DFT results

[PBEsol] tetragonal Ti8Fe2ZnCd (I4/mmm): vL (polycrystal) = 5.977 km s⁻¹, transverse elastic wave velocity in the polycrystal = 3.194 km s⁻¹, θD^el = 428.7 K
[r²SCAN+rVV10] Ti3Co2Ga3 (P-62m): DOS within ~0.2 eV of EF = 0.446 states/eV per atom
[PBEsol] rhombohedral TlHCl2 (R-3m): θD^el = 63.42 K
[vdW-DF-C09] orthorhombic NbNi2Si2 (Fmmm): computed energy band gap = 0.00 eV
[PBEsol] orthorhombic Zn7S3Te4 (Imm2), shear strain of +4.5% between the [001] and [100] directions (remark: without LO-TO splitting): highest phonon wavenumber at q = 0 (without LO–TO splitting) = 322 cm-1
[HSE06] zinc-blende aluminium nitride, -1.5% uniaxial deformation along [111]: computed energy band gap = 4.54 eV; vs expt.: unstrained AlN (zincblende, F-43m): band gap 5.4 eV (0 K)
[SCAN+rVV10] rhombohedral ScAuO2 (R-3m): volume = 13.7 Å3/atom
[rVV10] monoclinic germanium disulphide (P2_1/c): volume = 24.5 Å3/atom; vs expt.: GeS2 (I-42d): volume 22.88 Å³/atom (diffraction)
[PBEsol] In2SSe2 (Imm2) (remark: doubtful): direction-averaged hole mass mh (harmonic mean) = 1.111 m0
[HSE06] tetragonal TaPt (P4/mmm): DOS within ~0.2 eV of EF = 0.364 states/eV per atom, average band velocity magnitude at EF = 8.999 10⁵ m/s
[PBEsol+U] rhombohedral MgZn2Sc2O6 (R3m): direction-averaged hole mass mh (harmonic mean) = 1.088 m0
[PBEsol] ZrWMoN2 (Cc): resistivity ρ at 300 K = 53.5 μΩ·cm
[PBEsol] rhombohedral ScYO3 (R-3): ΔHf = -3.59 eV per atom
[PET-OMat-S (machine-learned potential)] monoclinic ZrScAg2Ga2 (C2/m): volume = 18.7 Å3/atom
[HSE06] orthorhombic Al2PAsO8 (Cmmm): softest optical mode frequency at q = 0 (negative if unstable) = 194.1 cm-1
[r²SCAN] wolframite-type gallium orthoniobate: electron effective mass m* = 1.08 m0
[r²SCANh] tetragonal Cs2K2Mg4SbAs3 (I4mm): computed energy band gap = 1.85 eV
[rVV10] triclinic InGaTe2I2 (P1): volume = 37.6 Å3/atom
[PBEsol] tetragonal La2MnO4 (I4/mmm), at 16 GPa: volume = 12.8 Å3/atom
[r²SCAN] CsInBr2 (R-3m), +2.25% biaxial strain in the (0001) plane, other dimensions held (remark: without LO-TO splitting): highest phonon wavenumber at q = 0 (without LO–TO splitting) = 81 cm-1
[PBEsol] CsRbInGaO4 (I-4), at 6 GPa: softest optical mode frequency at q = 0 (negative if unstable) = 83.44 cm-1, ε∞ (isotropic average) = 3.782, orientationally averaged refractive index in the long-wavelength limit = 1.945, refractive index difference ne − no = -0.060
[TASK] rhombohedral CuPtO3 (R-3): DOS within ~0.2 eV of EF = 0.791 states/eV per atom
[HSE06] hexagonal Zr2S (P6_3/mmc), +1.5% strain along the [0001] axis, no transverse cell relaxation: computed energy band gap = 0.00 eV
[PET-OMAD-S+D3(BJ) (machine-learned potential)] orthorhombic Swarts reagent (Ama2): softest optical mode frequency at q = 0 (negative if unstable) = 61.89 cm-1